## WReS2Te2 (P-6m2)
PBE+D3(BJ) results
crystallographic density Dx: 9.580 g/cm^3
mean nearest-neighbour (NN) spacing: 2.569 Å
lattice parameter along the a axis: 3.242 Å
cell parameter along the c axis: 13.13 Å
average nearest-neighbor distance at the 6-coordinate W site: 2.428 Å

## Sn3Pb3C4Ge2 (P3m1)
rev-vdW-DF2 results
crystallographic density Dx: 7.457 g/cm^3
mean nearest-neighbour (NN) spacing: 2.308 Å
lattice parameter along the a axis: 3.895 Å
cell parameter along the c axis: 19.85 Å
average Pb-site bond length (first coordination sphere): 2.361 Å

## HfVNb2N4 (P2/m)
PBEsol results
crystallographic density Dx: 9.530 g/cm^3
mean nearest-neighbour (NN) spacing: 2.149 Å
lattice parameter along the a axis: 5.291 Å
lattice constant b: 3.070 Å
cell parameter along the c axis: 5.362 Å
conventional unit cell angle β: 109.5 deg

## ordered Hf0.5Ti0.5O2 (P2_1/c)
PBEsol results
crystallographic density Dx: 7.097 g/cm^3
mean nearest-neighbour (NN) spacing: 1.968 Å
lattice parameter along the a axis: 5.592 Å
lattice constant b: 4.720 Å
cell parameter along the c axis: 5.608 Å
conventional unit cell angle β: 113.4 deg
lab value: Hf0.5Ti0.5O2 (Pbcn): density 7.21 g/cm³

## ordered Sn0.5Ge0.5 (P6_3mc)
PBE results
crystallographic density Dx: 5.300 g/cm^3
mean nearest-neighbour (NN) spacing: 2.687 Å
lattice parameter along the a axis: 4.387 Å
cell parameter along the c axis: 7.195 Å
minimum nearest-neighbour distance for Sn: 2.687 Å

## B20 RhGe (P213)
PBEsol results
crystallographic density Dx: 10.13 g/cm^3
mean nearest-neighbour (NN) spacing: 2.446 Å
lattice parameter along the a axis: 4.864 Å
average nearest-neighbor distance at the 13-coordinate Rh site: 2.783 Å
lab value: a = 4.859 Å (295 K, powder X-ray diffraction); RhGe (Pnma): density 9.7 g/cm³ (calculated from X-ray cell)

## SrCdF4 (P4/mmm)
PBEsol results
crystallographic density Dx: 5.287 g/cm^3
mean nearest-neighbour (NN) spacing: 2.388 Å
lattice parameter along the a axis: 3.937 Å
cell parameter along the c axis: 5.594 Å
average nearest-neighbor distance at the 8-coordinate Cd site: 2.374 Å

## NaCl-type ZrAs, ε_biax = +0.5% in the (001) plane
PBE results
crystallographic density Dx: 6.715 g/cm^3
mean nearest-neighbour (NN) spacing: 2.727 Å
d_min(Zr–first shell): 2.727 Å
longest Zr bond length in the first coordination shell: 2.745 Å
out-of-plane strain normal to (001): -0.146 %

## NaLaHf2O6 (P4/mmm)
r2SCAN results
crystallographic density Dx: 7.552 g/cm^3
mean nearest-neighbour (NN) spacing: 2.192 Å
lattice parameter along the a axis: 4.052 Å
cell parameter along the c axis: 8.233 Å
average nearest-neighbor distance at the 6-coordinate Hf site: 2.050 Å

## NiCu3As2 (P-4m2)
LDA results
crystallographic density Dx: 8.511 g/cm^3
mean nearest-neighbour (NN) spacing: 2.406 Å
lattice parameter along the a axis: 3.696 Å
cell parameter along the c axis: 5.700 Å
average nearest-neighbor distance at the 12-coordinate Ni site: 2.527 Å

## ordered Ir2Si0.5Ge0.5 (P-6m2)
PBEsol results
crystallographic density Dx: 17.37 g/cm^3
mean nearest-neighbour (NN) spacing: 2.509 Å
lattice parameter along the a axis: 4.190 Å
cell parameter along the c axis: 5.468 Å
average Ir-site bond length (first coordination sphere): 2.710 Å

## Mg3S2Se (P-6m2)
PBEsol results
crystallographic density Dx: 3.218 g/cm^3
mean nearest-neighbour (NN) spacing: 2.624 Å
lattice parameter along the a axis: 3.693 Å
cell parameter along the c axis: 9.438 Å
average nearest-neighbor distance at the 6-coordinate Mg site: 2.650 Å

## SrBrI (P3m1)
rev-vdW-DF2 results
crystallographic density Dx: 4.014 g/cm^3
mean nearest-neighbour (NN) spacing: 3.136 Å
lattice parameter along the a axis: 4.645 Å
cell parameter along the c axis: 6.519 Å
average nearest-neighbor distance at the 6-coordinate Sr site: 3.173 Å

## MgGeO2 (C2/m)
rev-vdW-DF2 results
crystallographic density Dx: 4.388 g/cm^3
mean nearest-neighbour (NN) spacing: 2.043 Å
lattice parameter along the a axis: 4.325 Å
lattice constant b: 4.233 Å
cell parameter along the c axis: 10.66 Å
conventional unit cell angle β: 91.89 deg

## B20 NiSi (P213)
PBE results
crystallographic density Dx: 6.248 g/cm^3
mean nearest-neighbour (NN) spacing: 2.365 Å
lattice parameter along the a axis: 4.518 Å
average nearest-neighbor distance at the 13-coordinate Ni site: 2.588 Å
lab value: NiSi (Pnma): density 5.99 g/cm³

## MoCoAl2 (P4/mmm)
PBEsol results
crystallographic density Dx: 6.593 g/cm^3
mean nearest-neighbour (NN) spacing: 2.512 Å
lattice parameter along the a axis: 2.747 Å
cell parameter along the c axis: 6.972 Å
average nearest-neighbor distance at the 8-coordinate Mo site: 2.775 Å

## RbYF4 (R-3m)
PBEsol results
crystallographic density Dx: 4.151 g/cm^3
mean nearest-neighbour (NN) spacing: 2.308 Å
lattice parameter along the a axis: 3.991 Å
cell parameter along the c axis: 21.78 Å
average nearest-neighbor distance at the 6-coordinate Rb site: 2.745 Å

## ordered PbSe0.25S0.75 (Pm-3m), ε_biax = +2.4% in the (001) plane
PBE results
crystallographic density Dx: 7.164 g/cm^3
mean nearest-neighbour (NN) spacing: 3.017 Å
d_min(Se–first shell): 3.017 Å
longest Se bond length in the first coordination shell: 3.105 Å
out-of-plane strain normal to (001): -0.516 %

## GeWO5 (Amm2)
PBEsol results
crystallographic density Dx: 6.446 g/cm^3
mean nearest-neighbour (NN) spacing: 1.857 Å
lattice parameter along the a axis: 3.694 Å
lattice constant b: 3.731 Å
cell parameter along the c axis: 12.58 Å
average nearest-neighbor distance at the 5-coordinate Ge site: 1.891 Å

## HfZrSn2O8 (P422)
PBEsol results
crystallographic density Dx: 7.900 g/cm^3
mean nearest-neighbour (NN) spacing: 2.036 Å
lattice parameter along the a axis: 5.153 Å
cell parameter along the c axis: 5.027 Å
average nearest-neighbor distance at the 4-coordinate Sn site: 2.003 Å

## TaVS5 (Pm), at 12 GPa
PBEsol results
crystallographic density Dx: 6.048 g/cm^3
mean nearest-neighbour (NN) spacing: 2.247 Å
d_min(S–first shell): 2.130 Å
longest S bond length in the first coordination shell: 2.421 Å
volume change: -23.20 %

## Na6GaAlF12 (R-3m)
PBEsol results
crystallographic density Dx: 2.978 g/cm^3
mean nearest-neighbour (NN) spacing: 2.024 Å
lattice parameter along the a axis: 5.720 Å
cell parameter along the c axis: 27.32 Å
average Na-site bond length (first coordination sphere): 2.779 Å

## ZrWSi2 (Pmmm)
LDA results
crystallographic density Dx: 8.914 g/cm^3
mean nearest-neighbour (NN) spacing: 2.607 Å
lattice parameter along the a axis: 3.453 Å
lattice constant b: 3.906 Å
cell parameter along the c axis: 4.574 Å
average nearest-neighbor distance at the 12-coordinate W site: 2.827 Å

## PdNiSi2 (Pmn2_1)
PBEsol results
crystallographic density Dx: 6.930 g/cm^3
mean nearest-neighbour (NN) spacing: 2.334 Å
lattice parameter along the a axis: 3.390 Å
lattice constant b: 5.366 Å
cell parameter along the c axis: 5.830 Å
average nearest-neighbor distance at the 10-coordinate Pd site: 2.574 Å

## In4Al2NSb5 (P3m1)
r2SCAN results
crystallographic density Dx: 5.240 g/cm^3
mean nearest-neighbour (NN) spacing: 2.611 Å
lattice parameter along the a axis: 4.382 Å
cell parameter along the c axis: 21.65 Å
average nearest-neighbor distance at the 4-coordinate N site: 2.449 Å

## TiGe (P6_3/mmc), wurtzite input cell
PBEsol results
crystallographic density Dx: 4.798 g/cm^3
mean nearest-neighbour (NN) spacing: 2.501 Å
lattice parameter along the a axis: 4.388 Å
cell parameter along the c axis: 5.002 Å
minimum nearest-neighbour distance for Ti: 2.501 Å
lab value: TiGe (orthorhombic, Pmm2): density 5.86 g/cm³

## baddeleyite-type TiO2 (P2_1/c)
PBE results
crystallographic density Dx: 4.436 g/cm^3
mean nearest-neighbour (NN) spacing: 1.915 Å
lattice parameter along the a axis: 4.855 Å
lattice constant b: 4.909 Å
cell parameter along the c axis: 5.099 Å
conventional unit cell angle β: 100.2 deg
lab value: density 4.72 g/cm³ (akaogiite)

## ScB3N4 (Pm)
rev-vdW-DF2 results
crystallographic density Dx: 3.384 g/cm^3
mean nearest-neighbour (NN) spacing: 1.561 Å
lattice parameter along the a axis: 4.464 Å
lattice constant b: 2.652 Å
cell parameter along the c axis: 5.529 Å
conventional unit cell angle β: 90.53 deg

## SrMn2Si2 (P4mm)
PBE results
crystallographic density Dx: 3.683 g/cm^3
mean nearest-neighbour (NN) spacing: 2.496 Å
lattice parameter along the a axis: 4.035 Å
cell parameter along the c axis: 7.027 Å
average nearest-neighbor distance at the 4-coordinate Mn site: 2.351 Å

## PdIn4 (C2/m)
PBEsol results
crystallographic density Dx: 8.343 g/cm^3
mean nearest-neighbour (NN) spacing: 2.842 Å
lattice parameter along the a axis: 5.600 Å
lattice constant b: 3.307 Å
cell parameter along the c axis: 12.39 Å
conventional unit cell angle β: 101.2 deg

## Ba2HfRuO6 (Fm-3m), +1.5% uniaxial deformation along [001]
r2SCAN results
crystallographic density Dx: 7.879 g/cm^3
mean nearest-neighbour (NN) spacing: 2.192 Å
d_min(Hf–first shell): 2.063 Å
longest Hf bond length in the first coordination shell: 2.098 Å
average Poisson strain: -0.323 %

## fcc Ga
PBE results
crystallographic density Dx: 6.115 g/cm^3
mean nearest-neighbour (NN) spacing: 2.992 Å
lattice parameter along the a axis: 4.231 Å
minimum nearest-neighbour distance for Ga: 2.992 Å
lab value: Ga (orthorhombic, Cmce): density 5.907 g/cm³ (293 K)